First-principles data

HSE06@PBE run on TlGaTe2 (1 0 0) surface [I4/mcm, tetragonal], d_slab = 12.5 Å finished: calculated band gap = 1.14 eV [lab value: bulk TlGaTe2 (I4/mcm): band gap 0.84 eV (thermal gap from electrical transport)]